Simulation summary

WC predicts that the barium strontium zinc arsenide BaSrZnAs2 in P3m1 has a calculated band-gap energy of 0.00 eV.

LDA predicts that a sheet of niobium ditelluride (NbTe2) has a vacuum work function of 4.88 eV.

LDA gives ordered GeS0.25Se0.75 in Pm (under uniaxial strain of +1% in the [001] direction) (remark: doubtful) a m_h* (harmonic average over directions) of 0.548 mₑ.

PBE gives the sodium gadolinium oxide NaGdO2 in I41/amd (under biaxial strain of +3% in the (001) plane, other dimensions fixed) a magnetic moment per atom of 1.75 μB/atom.

PBEsol gives the potassium indium tantalum chloride K4InTaCl12 in R-3m (under biaxial strain of +3% in the (0001) plane) (remark: doubtful) an electron band mass of 2.10 mₑ.

r2SCAN predicts that CaRuO2S in P4/mmm (on the lattice of SrRuO2S) has a D(E) averaged from about 0.2 eV below to about 0.2 eV above E_F of 0.727 states/eV per atom and a spin polarization near E_F of 28.20 %.

PBE gives GeSnO3 in I4/m (external pressure of 0.5 GPa) an electron band mass of 1.06 mₑ.

PET-MAD-S 1.6 (machine-learned potential) gives SnGeSi4 in P3m1 a bulk modulus K of 73 GPa.

HSE06 gives RuMoSr2Ba2O8 in Amm2 (under biaxial strain of +2% in the (001) plane) a calculated direct band gap of 1.022 eV.

r2SCAN gives GeSc2Se2Te2 in I-4m2 (+1.5% uniaxial strain along [100]) a length of lattice vector c of 11.56 angstrom, a D_calc of 5.076 g/cm^3, a ⟨d_NN⟩ of 2.793 angstrom, a shortest Se–X distance (X in the first shell) of 2.737 angstrom, a first-shell Se bond distance (max.) of 2.882 angstrom and a strain averaged over the two transverse directions of -0.186 %.

PBEsol gives FeNi2O4 in Fd-3m (+1.6% biaxial strain in the (001) plane) (remark: doubtful) a D(E) averaged from about 0.4 eV below to about 0.4 eV above E_F of 0.820 states/eV per atom.

PBEsol gives the hafnium zirconium titanium nitride Hf2ZrTiN4 in P2/m a shortest Hf–X distance (X in the first shell) of 2.212 angstrom and a first-shell Hf bond distance (max.) of 2.251 angstrom.

rigid-ion Morse (force field) predicts that zinc metasilicate (ZnSiO3) in Ibam has a V/N of 14.1 A^3/atom. Experiment gives ZnSiO3 (C2/c) a volume of 11.05 Å³/atom (diffraction).

PET-OMat-S (machine-learned potential) predicts that Ru2Co2Cu3Al7 intermetallic in P4mm (external pressure of 6 GPa) has a V/N of 12.4 A^3/atom.

PBE+D3(BJ) gives Ge5SiP6 in Cm a length of lattice vector a of 14.47 angstrom, a unit cell dimension b of 3.657 angstrom, a length of lattice vector c of 8.979 angstrom, a D_calc of 4.072 g/cm^3, a ⟨d_NN⟩ of 2.344 angstrom and a lattice angle β of the conventional cell of 97.87 °.

HSE06+D4 predicts that K3Li3Bi2 in P-6m2 has a calculated band-gap energy of 0.62 eV.

PBE+U gives GdB2C2 in P4/mbm a magnetic moment per atom of 1.44 μB/atom.

LDA predicts that the hafnium zirconium titanium nitride Hf2ZrTi2N5 in R3m (under biaxial strain of +1.5% in the (0001) plane, other dimensions fixed) has a D(E) averaged from about 0.2 eV below to about 0.2 eV above E_F of 0.349 states/eV per atom, a strain-induced change in total energy of 9.681 meV per atom and a mean biaxial stress (tension positive) of 9.609 GPa.

PBEsol predicts that the nickel indium antimonide Ni2InSb in Pmn21 (under uniaxial strain of -1% in the [010] direction) has a D(E) averaged from about 0.2 eV below to about 0.2 eV above E_F of 0.360 states/eV per atom, a strain-induced change in total energy of 0.350 meV per atom and an applied uniaxial stress (σ > 0 for tension) of -0.736 GPa.

PBEsol gives the tin tungsten oxide SnWO5 in I4mm (external pressure of 5 GPa) a V/N of 17.9 A^3/atom.

PW91 gives C3Si5 in C2/c an electron band mass of 0.29 mₑ.

PBEsol predicts that 2H-silver aluminate (under biaxial strain of +1% in the (0001) plane) has a strain-induced change in total energy of 2.192 meV per atom and a mean biaxial stress (tension positive) of 3.492 GPa.

PBEsol gives GaTlSeTe in Fmmm (under uniaxial strain of -0.8% in the [100] direction) a length of lattice vector a of 6.545 angstrom, a unit cell dimension b of 11.41 angstrom, a length of lattice vector c of 11.75 angstrom, a D_calc of 7.279 g/cm^3, a ⟨d_NN⟩ of 2.707 angstrom and a shortest Se–X distance (X in the first shell) of 2.455 angstrom.

PBEsol predicts that Au7Ag in Pmmm (+0.75% uniaxial strain along [001]) has a length of lattice vector a of 2.881 angstrom, a unit cell dimension b of 5.771 angstrom, a length of lattice vector c of 8.155 angstrom, a D_calc of 18.21 g/cm^3, a ⟨d_NN⟩ of 2.877 angstrom and a shortest Ag–X distance (X in the first shell) of 2.875 angstrom.